First-principles data

Q: What does PET-MAD-S 1.6 (machine-learned potential) give for MoTa (space group Cmmm) (remark: without LO-TO splitting)?
A: The highest phonon wavenumber at q = 0 (without LO–TO splitting) is 188 cm-1.

Q: What does PET-OMat-S (machine-learned potential) give for ZnCo4Fe2Si (space group R-3m) (remark: without LO-TO splitting)?
A: The highest phonon wavenumber at q = 0 (without LO–TO splitting) is 334 cm-1.

Q: What does SevenNet-l3i5 (machine-learned potential) give for Hf2CaSnO6 (space group Amm2) (remark: without LO-TO splitting)?
A: The highest phonon wavenumber at q = 0 (without LO–TO splitting) is 737 cm-1.

Task: estimate the Stillinger-Weber (force field) result for ordered ZnS0.25Se0.5Te0.25 (space group Pmm2) (remark: without LO-TO splitting).
Answer: highest phonon wavenumber at q = 0 (without LO–TO splitting) 428 cm-1

Task: estimate the SevenNet-0 (machine-learned potential) result for Bi2Zn3 (space group Pn-3m) (remark: without LO-TO splitting).
Answer: highest phonon wavenumber at q = 0 (without LO–TO splitting) 125 cm-1

Task: estimate the GGA-PBE result for Ti2PbSnO6 (space group P4mm) (remark: without LO-TO splitting).
Answer: highest phonon wavenumber at q = 0 (without LO–TO splitting) 777 cm-1

Task: estimate the r2SCAN meta-GGA result for a sheet of GaSe (+0.75% biaxial strain in its plane) (remark: without LO-TO splitting).
Answer: highest phonon wavenumber at q = 0 (without LO–TO splitting) 305 cm-1

Q: What does GGA-PBE give for SiGe (space group P3m1) (+1.6% biaxial strain in the (0001) plane) (remark: without LO-TO splitting)?
A: The highest phonon wavenumber at q = 0 (without LO–TO splitting) is 458 cm-1.
When Si0.5Ge0.5 (diamond-type random alloy, Fd-3m) is measured, the highest zone-centre phonon is 490 cm⁻¹ (film, 300 K, Raman scattering).